formula, space group, system, expt., theory, remark, result
monoclinic TiNb₂Si₃Ge₃, No. 5, -, -, r2SCAN meta-GGA, -, average DOS within approximately ±0.2 eV of the Fermi level 0.254 states/eV per atom
rhombohedral GeSb₂Se₂Te₂, No. 166, -, -, DFT-LDA, "doubtful: the average over energy may be far from the value at the Fermi level itself, and can even change the other way", average DOS within approximately ±0.2 eV of the Fermi level 0.434 states/eV per atom
monoclinic FeCo₂Rh, No. 12, -, -, BLYP, -, average DOS within approximately ±0.2 eV of the Fermi level 1.296 states/eV per atom; avg. Fermi velocity vF 2.641 10⁵ m/s; degree of spin polarisation around EF -25.90 %; largest single-site spin moment (m_max) 2.496 μB
ZrNiSi3, Cmmm, -, -, HSE03, -, average DOS within approximately ±0.2 eV of the Fermi level 0.167 states/eV per atom
hexagonal SrAuAs, No. 187, -2.4% biaxial strain parallel to (0001), -, r²SCAN+SOC, -, average DOS within approximately ±0.2 eV of the Fermi level 0.260 states/eV per atom; avg. Fermi velocity vF 3.934 10⁵ m/s
Ti2Cu3, I4/mmm, -, -, DFT (PBEsol), -, average DOS within approximately ±0.2 eV of the Fermi level 0.918 states/eV per atom; degree of spin polarisation around EF -3.75 %; largest single-site spin moment (m_max) 0.263 μB
TiNb2Si2, P4/mbm, -1.5% biaxial strain in the (001) plane, -, DFT (PBEsol), -, average DOS within approximately ±0.2 eV of the Fermi level 0.279 states/eV per atom; elastic strain energy 8.425 meV/atom; mean in-plane normal stress in the tension-positive convention -6.056 GPa
Ti2NbSe3Te3, P3m1, -, -, v2-sregTM, -, average DOS within approximately ±0.2 eV of the Fermi level 0.553 states/eV per atom
orthorhombic Ti₃In₅, No. 65, -, -, r2SCAN meta-GGA, -, "average DOS within approximately ±0.2 eV of the Fermi level 0.593 states/eV per atom; Voigt–Reuss–Hill shear modulus 51.42 GPa; Hill-averaged Young's modulus 130.3 GPa; νH 0.267; aggregate compressional wave velocity VP 4.652 km s⁻¹; speed of sound (shear waves, polycrystal) 2.622 km s⁻¹"
rhombohedral MgHg₃S₂Se₂, No. 166, -, -, TM, -, average DOS within approximately ±0.2 eV of the Fermi level 0.393 states/eV per atom
Fe2Ru4InGa, P4/mmm, -, -, MGGAC, -, average DOS within approximately ±0.2 eV of the Fermi level 0.943 states/eV per atom; degree of spin polarisation around EF 46.10 %; largest single-site spin moment (m_max) 3.264 μB
rhombohedral indium(III) selenide, No. 166, external pressure of 2 GPa, -, WC, doubtful, average DOS within approximately ±0.2 eV of the Fermi level 0.890 states/eV per atom
rhombohedral SrRhF₆, No. 166, -, -, DFT (PBEsol), -, average DOS within approximately ±0.2 eV of the Fermi level 0.834 states/eV per atom; degree of spin polarisation around EF -96.91 %; largest single-site spin moment (m_max) 0.572 μB
Ti3NbRu3Co, P4mm, -, -, r2SCAN meta-GGA, -, average DOS within approximately ±0.2 eV of the Fermi level 0.366 states/eV per atom; degree of spin polarisation around EF 26.84 %; largest single-site spin moment (m_max) 1.669 μB; orbital moment of the most magnetic element 0.052 μB
tetragonal AgCu₅P, No. 123, +2.4% biaxial strain parallel to (100), -, WC, -, average DOS within approximately ±0.2 eV of the Fermi level 0.358 states/eV per atom
trigonal TiNb₃CN₃, No. 156, -, -, DFT (PBEsol), -, average DOS within approximately ±0.2 eV of the Fermi level 0.427 states/eV per atom
monoclinic Rh₆Pt, No. 12, -, -, r2SCAN meta-GGA, -, average DOS within approximately ±0.2 eV of the Fermi level 1.347 states/eV per atom
hexagonal W₃Co₂Cu₃, No. 189, -, -, BLYP, -, average DOS within approximately ±0.2 eV of the Fermi level 0.983 states/eV per atom
D019 Fe₃Ge, -, -, "ordered moment 2 μB (hexagonal kagome, Mn3Sn type, for Fe)", DFT-LDA, -, average DOS within approximately ±0.2 eV of the Fermi level 0.994 states/eV per atom; degree of spin polarisation around EF -17.49 %; largest single-site spin moment (m_max) 1.911 μB
hexagonal UCoGe, No. 194, -, -, DFT-LDA, -, average DOS within approximately ±0.2 eV of the Fermi level 1.678 states/eV per atom; degree of spin polarisation around EF 46.12 %; largest single-site spin moment (m_max) 1.008 μB
monoclinic Mg₂CdAuZn₄, No. 6, -, -, r2SCAN meta-GGA, -, average DOS within approximately ±0.2 eV of the Fermi level 0.366 states/eV per atom
orthorhombic MnFePdNi₅, No. 38, -, -, r²SCAN+rVV10, -, average DOS within approximately ±0.2 eV of the Fermi level 0.459 states/eV per atom; degree of spin polarisation around EF -42.54 %; largest single-site spin moment (m_max) 3.726 μB
Co3Ga, Cmcm, on the lattice of Co3Si, -, DFT (PBEsol), -, average DOS within approximately ±0.2 eV of the Fermi level 0.946 states/eV per atom; degree of spin polarisation around EF -48.05 %; Voigt–Reuss–Hill shear modulus 77.24 GPa; Hill-averaged Young's modulus 212.1 GPa; largest single-site spin moment (m_max) 1.520 μB; νH 0.373
rhombohedral Hf₃In₂, No. 166, external pressure of 2 GPa, -, rSCAN, -, average DOS within approximately ±0.2 eV of the Fermi level 0.879 states/eV per atom